First-principles data

vdW-DF-cx predicts that Co7Ti3 in C2/m, #12 (at 2.5 GPa) has a near-Fermi-level density of states (DOS, window half-width ≈ 0.2 eV) of 1.116 states/eV per atom.
r²SCAN gives FeMnGe in Pmmn, #59 (biaxially strained by +2.4% in the (001) plane, cell otherwise fixed) a near-Fermi-level density of states (DOS, window half-width ≈ 0.2 eV) of 0.535 states/eV per atom, a spin polarization near the Fermi level of -33.39 %, a largest local magnetic moment (spin contribution) of 3.593 μ_B, an orbital magnetic moment of the most magnetic element of 0.017 μ_B, a strain-induced change in total energy of 8.880 meV atom⁻¹ and an average in-plane stress (tensile positive) of 4.022 GPa.
r2SCAN-L predicts that UPdAs2 in P4/nmm has a near-Fermi-level density of states (DOS, window half-width ≈ 0.2 eV) of 0.811 states/eV per atom, a spin polarization near the Fermi level of 61.86 % and a largest local magnetic moment (spin contribution) of 1.718 μ_B. Experiment gives it an ordered moment of 1.69 μB (for U, 8.7 K, neutron diffraction).
r²SCAN predicts that GaMnWC in P-6m2, #187 has a near-Fermi-level density of states (DOS, window half-width ≈ 0.2 eV) of 0.526 states/eV per atom, a spin polarization near the Fermi level of -5.86 % and a largest local magnetic moment (spin contribution) of 2.774 μ_B.
LAK predicts that cubic FeLaO3 has a near-Fermi-level density of states (DOS, window half-width ≈ 0.2 eV) of 0.198 states/eV per atom, a spin polarization near the Fermi level of -14.90 % and a largest local magnetic moment (spin contribution) of 4.141 μ_B. Experiment gives FeLaO3 (Pnma) an ordered moment of 4.65 μB (for Fe, 43 K, neutron powder diffraction).
WC predicts that Mn2RuGaN in P4/mmm has a near-Fermi-level density of states (DOS, window half-width ≈ 0.2 eV) of 0.903 states/eV per atom, a spin polarization near the Fermi level of -11.61 % and a largest local magnetic moment (spin contribution) of 2.112 μ_B.
TM gives IrRu3 in Immm, #71 a near-Fermi-level density of states (DOS, window half-width ≈ 0.2 eV) of 1.615 states/eV per atom and an average electron speed at the Fermi level of 3.055 10⁵ m/s.
r²SCAN gives HfZrSiP in P-6m2 a near-Fermi-level density of states (DOS, window half-width ≈ 0.2 eV) of 0.588 states/eV per atom, a G_VRH of 64.64 GPa, a VRH-averaged elastic modulus E of 166.1 GPa, a C11 of 168.7 GPa, a C12 of 90.12 GPa and a C13 of 106.3 GPa.